DFT results

* SrBi2O6 in P-31m, +1.5% uniaxial strain along [0001]: DFT (PBEsol) mean atomic volume 16.2 Å³/atom; vs observed: unstrained SrBi2O6 (P-31m): volume 15.77 Å³/atom (diffraction)
* trigonal HgO in #152: DFT (PBE) mean atomic volume 18.5 Å³/atom; vs observed: HgO (Imm2): volume 16.13 Å³/atom (diffraction)